Calculations on Fe2O3 (Pna21) with DFT-HSE06 yield a band gap by HSE06 of 3.23 eV. In the lab, Fe2O3 (Pna21) shows a band gap of 2.1 eV (film, Tauc plot).

Calculations on CoTiO$_3$ (R3c, no. 161) with DFT-HSE06 yield a band gap by HSE06 of 3.41 eV. When CoTiO3 (R-3) is measured, the band gap is 2.36 eV (powder, UV-vis absorption).

Calculations on Ni3O4 (Fd-3m) with DFT-HSE06 yield a band gap by HSE06 of 0.00 eV.

Calculations on BaNi$_4$O$_8$ (R-3m, no. 166) with DFT-HSE06 yield a band gap by HSE06 of 1.59 eV.

Calculations on BaFe2O4 (Ama2) with DFT-HSE06 yield a band gap by HSE06 of 4.66 eV.

With DFT-HSE06, we obtain for Cs2CdSnPo4 (I-42m) a band gap by HSE06 of 1.15 eV.

With DFT-HSE06, we obtain for LiMn3Fe2S6 (C2) a band gap by HSE06 of 1.37 eV.

With DFT-HSE06, we obtain for PbFCl-type EuIF a band gap by HSE06 of 3.48 eV.

With DFT-HSE06, we obtain for CsKFe$_2$S$_4$ (C2, no. 5) a band gap by HSE06 of 2.52 eV.

With DFT-HSE06, we obtain for CuMnO$_3$ (P-1, no. 2) a band gap by HSE06 of 2.32 eV.

Calculations on Sr$_2$Fe$_2$O$_5$ (Pmmm, no. 47) with DFT-HSE06 yield a band gap by HSE06 of 0.00 eV. Measurements on Sr2Fe2O5 (Ima2) find a band gap of 2.0 eV (film, optical transmission edge).

Calculations on clinopyroxene MgFeSi2O6 (C2/c, monoclinic) with DFT-HSE06 yield a band gap by HSE06 of 4.11 eV.

Calculations on Li$_3$CrF$_6$ (R3, no. 146) with DFT-HSE06 yield a band gap by HSE06 of 6.01 eV.

With DFT-HSE06, we obtain for Mn$_6$SiBC$_2$ (Amm2, no. 38) a band gap by HSE06 of 0.00 eV.

With DFT-HSE06, we obtain for CsMnF$_6$ (Pa-3, no. 205) a band gap by HSE06 of 2.29 eV.

Calculations on Sr$_4$Mn$_3$O$_9$ (Imm2, no. 44) with DFT-HSE06 yield a band gap by HSE06 of 2.91 eV.

Calculations on LaMnO$_3$ (P2$_1$/c, no. 14) with DFT-HSE06 yield a band gap by HSE06 of 1.16 eV. Measurements on LaMnO3 (Jahn-Teller distorted perovskite, Pnma) find a band gap of 1.5 eV (single crystal, reflectance with Kramers-Kronig analysis).

With DFT-HSE06, we obtain for Na$_2$Mn$_5$As$_4$ (R-3m, no. 166) a band gap by HSE06 of 0.84 eV.

With DFT-HSE06, we obtain for TlCrS$_2$ (R-3m, no. 166) a band gap by HSE06 of 0.25 eV.

With DFT-HSE06, we obtain for FeOsO$_4$ (P2/c, no. 13) a band gap by HSE06 of 1.20 eV.

Calculations on KNb(CN)3 (P-6m2) with DFT-HSE06 yield a band gap by HSE06 of 0.00 eV.

Calculations on rutile CrO$_2$ (P4$_2$/mnm, no. 136) with DFT-HSE06 yield a band gap by HSE06 of 0.00 eV.

Calculations on TiWO4 (C2/m) with DFT-HSE06 yield a band gap by HSE06 of 0.00 eV.

With DFT-HSE06, we obtain for Rb$_2$FeF$_4$ (I4/mmm, no. 139) a band gap by HSE06 of 3.59 eV.

With DFT-HSE06, we obtain for Cs$_2$FeO(PO$_4$) (Cc, no. 9) a band gap by HSE06 of 4.20 eV.

Calculations on Na$_3$Mn$_2$SbO$_6$ (C2/m, no. 12) with DFT-HSE06 yield a band gap by HSE06 of 2.72 eV.

With DFT-HSE06, we obtain for MgMnGe (P4/nmm, no. 129) a band gap by HSE06 of 0.00 eV.

With DFT-HSE06, we obtain for PbSn2IF5 (Cm) a band gap by HSE06 of 3.50 eV.

Calculations on CrVTeBr$_3$ (Pm, no. 6) with DFT-HSE06 yield a band gap by HSE06 of 1.48 eV.

Calculations on Na$_2$CoO$_3$ (Cmc2$_1$, no. 36) with DFT-HSE06 yield a band gap by HSE06 of 2.97 eV.

Calculations on CuCrF6 (R-3) with DFT-HSE06 yield a band gap by HSE06 of 1.73 eV.

Calculations on RbCo$_2$F$_6$ (F-43m, no. 216) with DFT-HSE06 yield a band gap by HSE06 of 0.62 eV.